First-principles data

NaInSe2 [R-3m, #166] was studied in MS2, where its lattice parameter along the a axis equals 3.977 Å and its cell length c equals 20.862 Å. Experimentally, it has a = 3.972, c = 20.89 Å (powder, X-ray diffraction).
Within AM05, perovskite potassium magnesium fluoride is found to have a bulk modulus K of 67 GPa. When it is measured, the bulk modulus is 75.6 GPa (cubic perovskite, 298 K, adiabatic, from single-crystal elastic constants, ultrasonic pulse).
Tl2TeBr6 [P4/mnc, #128] was studied in RPBE (remark: it relaxed far from the starting structure), where its lattice parameter along the a axis equals 8.248 Å and its cell length c equals 11.547 Å. Experiment gives Tl2TeBr6 (P4/mnc) a = 7.468 Å (X-ray powder diffraction).
inverse perovskite lithium barium fluoride was studied in r2SCANh, where its calculated energy band gap equals 8.43 eV. In the lab, it shows an optical gap of 10.08 eV (single crystal, VUV absorption edge).
inverse spinel CuFe2O4 [Imma] was studied in DFT-LDA, where its calculated energy band gap equals 0.00 eV.
Within revPBE, bcc tantalum is found to have a polycrystalline shear modulus G of 63.6 GPa, a polycrystalline Young's modulus E of 172 GPa, a Poisson's ratio (polycrystalline average) of 0.350, a C11 of 257 GPa, a C12 of 158 GPa and a C13 of 158 GPa. In the lab, it shows a shear modulus of 68.6 GPa (bcc), a Young's modulus of 185 GPa (annealed), a Poisson's ratio of 0.342 (bcc), a C11 of 266.32 GPa (bcc) and a C12 of 160 GPa (bcc, single crystal).
ytterbium telluride [Fm-3m, #225] was studied in PBE0, where its C33 equals 93.1 GPa, its C44 equals 19.9 GPa and its C66 equals 19.9 GPa.
Within RPBE, Pb2NbO2(SeO3)2Cl [P21] (remark: it relaxed far from the starting structure) is found to have a formation energy of -1.33 eV/atom.
chalcopyrite copper aluminum diselenide was studied in DFT (PBE), where its formation energy equals -0.63 eV/atom.
Within B3LYP, rutile iron(II) fluoride (remark: in its own antiferromagnetic order) is found to have a magnetic moment of 0.00 μB per atom. In the lab, FeF2 (amorphous) shows a saturation moment per atom of 1.3 μB (film, approximate; saturated at high field, below 21 K, magnetization).
Within r2SCAN+D3, monoclinic tungsten dioxide [P21/c, #14] is found to have a formation energy of -2.10 eV/atom. In experiments on it, the formation enthalpy is -590 kJ/mol (298 K).
Within hybrid DFT (HSE06), Cs2Hg3I8 [Cm] (remark: it relaxed far from the starting structure) is found to have a formation energy of -0.85 eV/atom.
Heusler Pd2MnSn was studied in rVV10, where its volume per atom equals 16.9 Å³/atom. In the lab, it shows a volume of 16.25 Å³/atom (diffraction).
stibnite Sb2S3 [Pnma] (on the r2SCAN+rVV10 structure) was studied in QSGW with the vertex, where its calculated energy band gap equals 1.97 eV. As measured, it has a band gap of 1.7 eV (antimonite).
Within DFT (PBE), Fe2B2O5 [P-1] is found to have a calculated energy band gap of 0.26 eV. When Fe2B2O5 (P-1) is measured, the band gap is 3.6 eV (absorption edge from diffuse reflectance).
jadarite (NaLiHSiB3O8) was studied in r2SCAN+D4, where its formation energy equals -2.53 eV/atom.
Within PBE0, thallium bismuth telluride [R-3m, #166] (on the r2SCAN+rVV10 structure) is found to have a calculated energy band gap of 1.16 eV.
Within RPBE, double perovskite lanthanum magnesium titanate is found to have a lattice parameter along the a axis of 5.625 Å, a b-axis lattice constant of 5.721 Å, a cell length c of 9.770 Å and a crystallographic angle β of 125.05 degrees. Measurements on it find a = 5.564 Å (powder XRD, on the paper's own axes).
Within DFT (r2SCAN), ilmenite sodium bismuthate is found to have a formation energy of -1.28 eV/atom.
Ba9SrTi10O30 [P4, #75] was studied in r2SCANh, where its ion-clamped dielectric constant equals 5.12.
α-magnesium hydride (on the r2SCAN structure) was studied in DD-r2SCANH, where its calculated minimum direct band gap equals 7.13 eV.
Within LAK, rock-salt silver bromide is found to have a polycrystalline shear modulus G of 10.2 GPa, a polycrystalline Young's modulus E of 28.3 GPa, a Poisson's ratio (polycrystalline average) of 0.388, a C11 of 57.4 GPa, a C12 of 34.4 GPa and a C13 of 34.4 GPa. As measured, it has a shear modulus of 9 GPa (rocksalt), a Young's modulus of 25.3 GPa, a Poisson's ratio of 0.399 (rock salt, single crystal, 300 K, Hill average of measured single-crystal constants, ultrasonic pulse), a C11 of 56.3 GPa (rock-salt, single crystal, 300 K) and a C12 of 33 GPa (single crystal, 293 K, ultrasonic).
Within optB88-vdW, L21 Co2VGa is found to have a lattice parameter along the a axis of 5.751 Å. Measurements on Co2VGa (Fm-3m) find a = 5.786 Å (L2_1).
huntite-type gadolinium iron borate was studied in DFT (PBE), where its spin moment of iron equals 3.78 μB.
Within PET-OMATPES (a learned potential that was trained on r2SCAN), at its own relaxed structure and not DFT's, Heusler Ni2NbAl is found to have a formation energy of -0.44 eV/atom.
A15 Nb3Al [Pm-3n] was studied in r2SCAN+rVV10, where its lattice parameter along the a axis equals 5.172 Å. In the lab, it shows a = 5.187 Å (Cr3Si type, as cast).
Within revPBE+D3, orthorhombic cobalt monophosphide is found to have a magnetic moment of 0.00 μB per atom.
Within r2SCANh, Cs2W3O9(TeO3) [P63] is found to have a calculated minimum direct band gap of 3.96 eV.
Within r2SCAN+D3, kagome Fe3Sn2 is found to have a longitudinal wave velocity v_l of 4.33 km/s, a transverse sound velocity of 2.44 km/s and a T_Debye of 316 K.
Within hybrid DFT (HSE06), P-phase sodium niobate [Pbcm, #57] is found to have a calculated minimum direct band gap of 3.84 eV. Experiment gives it a smallest direct gap of 4.45 eV (295 K, spectroscopic ellipsometry).
chalcopyrite cadmium silicon arsenide [I-42d, #122] was studied in vdW-DF3-opt2, where its calculated minimum direct band gap equals 0.45 eV. As measured, it has a band gap of 1.55 eV.
monoclinic TaNi3 was studied in r2SCAN+D4, where its lattice parameter along the a axis equals 4.490 Å, its b-axis lattice constant equals 5.062 Å, its cell length c equals 8.544 Å and its crystallographic angle β equals 100.86 degrees. Experiment gives it a = 4.532, b = 5.125, c = 8.632 Å (quoted cell, on the paper's own axes).